First-principles data

When Nb$_{3}$TaSi$_{3}$Ge [Pm] is calculated with PET-MAD-S 1.6 (machine-learned potential), the Hill-averaged shear modulus G$_{H}$ is 69.23 GPa, the VRH Young's modulus is 182.4 GPa, the Poisson's ratio from the Hill-averaged bulk and shear moduli is 0.317, the v$_{L}$ (polycrystal) is 5.749 km/s, the transverse sound velocity v$_{t}$ of the polycrystalline aggregate is 2.974 km/s and the Debye temperature derived from elastic moduli is 390.5 K.
When Hg$_{4}$CdSe$_{5}$ [Imm2] is calculated with r²SCAN, the Hill-averaged shear modulus G$_{H}$ is 13.84 GPa, the VRH Young's modulus is 38.05 GPa, the Poisson's ratio from the Hill-averaged bulk and shear moduli is 0.374, the v$_{L}$ (polycrystal) is 3.059 km/s, the transverse sound velocity v$_{t}$ of the polycrystalline aggregate is 1.371 km/s and the Debye temperature derived from elastic moduli is 149.0 K.
We ran SevenNet-0 (machine-learned potential) on C15 Zn$_{2}$Zr [Fd$\bar{3}$m] and found that its Hill-averaged shear modulus G$_{H}$ is 28.54 GPa, its VRH Young's modulus is 78.91 GPa, its elastic constant C$_{11}$ is 153.0 GPa, its elastic constant C$_{12}$ is 91.51 GPa, its elastic constant C$_{44}$ is 27.17 GPa and its Poisson's ratio from the Hill-averaged bulk and shear moduli is 0.383.
We ran PET-OMat-S (machine-learned potential) on Bi$_{2}$MnCrYb [P3m1] (remark: doubtful: it relaxed to a cell whose proportions differ from the given one's by over 8%) and found that its Hill-averaged shear modulus G$_{H}$ is 10.23 GPa, its VRH Young's modulus is 28.66 GPa, its elastic constant C$_{11}$ is 61.77 GPa, its elastic constant C$_{12}$ is 41.87 GPa, its elastic constant C$_{13}$ is 40.30 GPa and its elastic constant C$_{33}$ is 63.52 GPa.
When rhombohedral boron nitride is calculated with rev-vdW-DF2, the Hill-averaged shear modulus G$_{H}$ is 96.96 GPa, the VRH Young's modulus is 236.3 GPa, the elastic constant C$_{11}$ is 891.7 GPa, the elastic constant C$_{12}$ is 198.5 GPa and the elastic constant C$_{13}$ is -0.39 GPa. In experiments on BN (cubic (c-BN), F-43m), the shear modulus is 405 GPa. In experiments on BN (hexagonal, P63/mmc), the Young's modulus is 85.495 GPa (ceramic, 298 K, hot-pressed, parallel to pressing).
We ran PET-OMat-S (machine-learned potential) on Nb5P6 [P63/mcm] and found that its Hill-averaged shear modulus G$_{H}$ is 54.50 GPa, its VRH Young's modulus is 141.3 GPa, its elastic constant C$_{11}$ is 173.2 GPa, its elastic constant C$_{12}$ is 79.29 GPa, its elastic constant C$_{13}$ is 92.34 GPa and its elastic constant C$_{33}$ is 168.6 GPa.
When ZnMgO$_{2}$ [Pmc2$_{1}$] (with the lattice vectors of CdZnO$_{2}$) is calculated with WC, the Hill-averaged shear modulus G$_{H}$ is 42.05 GPa, the VRH Young's modulus is 105.5 GPa, the Poisson's ratio from the Hill-averaged bulk and shear moduli is 0.254, the v$_{L}$ (polycrystal) is 5.877 km/s and the transverse sound velocity v$_{t}$ of the polycrystalline aggregate is 3.373 km/s.
We ran PET-OMat-S (machine-learned potential) on Fe$_{2}$SbTe [P$\bar{6}$m2] and found that its Hill-averaged shear modulus G$_{H}$ is 46.73 GPa, its VRH Young's modulus is 100.3 GPa, its elastic constant C$_{11}$ is 105.6 GPa, its elastic constant C$_{12}$ is 30.93 GPa, its elastic constant C$_{13}$ is -5.39 GPa and its elastic constant C$_{33}$ is 105.3 GPa.
When hexagonal tungsten disilicide [P6$_{4}$22] is calculated with r²SCAN, the Hill-averaged shear modulus G$_{H}$ is 165.9 GPa, the VRH Young's modulus is 403.9 GPa, the elastic constant C$_{11}$ is 465.8 GPa, the elastic constant C$_{12}$ is 82.53 GPa, the elastic constant C$_{13}$ is 149.4 GPa and the elastic constant C$_{33}$ is 448.6 GPa. In experiments on WSi2 (I4/mmm), the shear modulus is 204 GPa. In experiments on WSi2 (tetragonal, I4/mmm), the Young's modulus is 438 GPa.
When hexagonal sodium antimonide is calculated with GGA-PBEsol, the Hill-averaged shear modulus G$_{H}$ is 12.71 GPa, the VRH Young's modulus is 31.60 GPa, the elastic constant C$_{11}$ is 43.31 GPa, the elastic constant C$_{12}$ is 15.51 GPa and the elastic constant C$_{13}$ is 4.67 GPa.
When silver (Ag) [Fm$\bar{3}$m] is calculated with GFN1-xTB (tight binding), the Hill-averaged shear modulus G$_{H}$ is 23.56 GPa, the VRH Young's modulus is 66.06 GPa, the elastic constant C$_{11}$ is 132.1 GPa, the elastic constant C$_{12}$ is 102.4 GPa, the elastic constant C$_{44}$ is 32.14 GPa and the Poisson's ratio from the Hill-averaged bulk and shear moduli is 0.402. When it is measured, the shear modulus is 27 GPa, the Young's modulus is 75.8 GPa (fcc), the C11 is 122 GPa (cubic, single crystal, 298 K, adiabatic), the C12 is 93 GPa (cubic, single crystal, 298 K, adiabatic), the C44 is 46.12 GPa (fcc, single crystal, 300 K) and the Poisson's ratio is 0.37 (fcc).
When SnHfSrBaO$_{6}$ [P4$_{2}$/mmc] is calculated with MACE-MPA-0 (machine-learned potential), the Hill-averaged shear modulus G$_{H}$ is 89.87 GPa, the VRH Young's modulus is 223.5 GPa, the elastic constant C$_{11}$ is 266.0 GPa, the elastic constant C$_{12}$ is 95.37 GPa, the elastic constant C$_{13}$ is 76.74 GPa and the elastic constant C$_{33}$ is 276.8 GPa.